Calculated properties

We ran r2SCAN+D3(BJ) on C$_6$F$_2$N$_4$S$_2$ in No. 14 (pressurized to 6 GPa) and found that its conduction-band effective mass is 1.04 m₀.
When MgCd3Zn2S6 in P3m1 is calculated with PET-OMAD-S+D3(BJ) (machine-learned potential), the min. optical phonon freq. at Γ (imag. as negative) is 26.26 cm^-1.
When W$_3$Pd$_2$ in No. 139 (fixed Nb$_3$Pd$_2$ cell) is calculated with HSE06 hybrid DFT (remark: doubtful: the k-mesh, or the interpolation on it, may be too coarse), the DOS near E$_F$ (about ±0.2 eV) is 0.587 states/eV per atom.
We ran PET-OMat-S (machine-learned potential) on TaAu$_2$Pd in No. 59 and found that its min. optical phonon freq. at Γ (imag. as negative) is 67.05 cm^-1.
We ran MACE-MPA-0 (machine-learned potential) on CoNi3Pd2 in P3m1 and found that its heat of formation is 0.06 eV/atom.
We ran HSE06 hybrid DFT on 2H-barium nickel trioxide in P63/mmc, hexagonal and found that its atomic volume is 13.2 A^3/atom. Experimentally, it has a volume of 13.20 Å³/atom (diffraction).
When H-type La$_2$Si$_2$O$_7$ (+0.8% strain applied along the [010] axis) is calculated with DD-RSH-CAM, the calculated min. direct gap is 8.582 eV.
We ran rev-vdW-DF2 on A15 Mo3Al in Pm-3n (remark: doubtful: the average over energy may be far from the value at the Fermi level itself, and can even change the other way) and found that its DOS near E$_F$ (about ±0.2 eV) is 0.455 states/eV per atom.
When InBiSi2O7 in C2 is calculated with rVV10, the conduction-band effective mass is 1.14 m₀.
We ran PET-OMat-S (machine-learned potential) on CoRuNi$_2$ in No. 6 and found that its atomic volume is 11.6 A^3/atom.
We ran MACE-MPA-0 (machine-learned potential) on In$_7$Te$_{10}$ in No. 155 (+1.5% isotropic strain within the (0001) plane) and found that its E(ε) − E(0) is 1.370 meV/atom and its average in-plane normal stress (+ tensile, − compressive) is 0.362 GPa.
We ran r2SCAN meta-GGA on Mo$_{10}$Si$_6$C in No. 162 and found that its heat of formation is -0.34 eV/atom.
When Y$_2$Au$_3$Si in No. 25 (+1.5% (100) biaxial strain, out-of-plane dimension fixed) is calculated with MS-PBEl, the DOS near E$_F$ (about ±0.2 eV) is 0.427 states/eV per atom.
We ran PET-OMat-S (machine-learned potential) on Tl2NaSmCl6 in Fm-3m and found that its heat of formation is -1.84 eV/atom.
When In$_2$GaPAs$_2$ in No. 119 is calculated with DFT (PBEsol), the atomic volume is 25.4 A^3/atom.
When CaGaNO in No. 29 is calculated with MACE-MPA-0 (machine-learned potential), the atomic volume is 14.4 A^3/atom.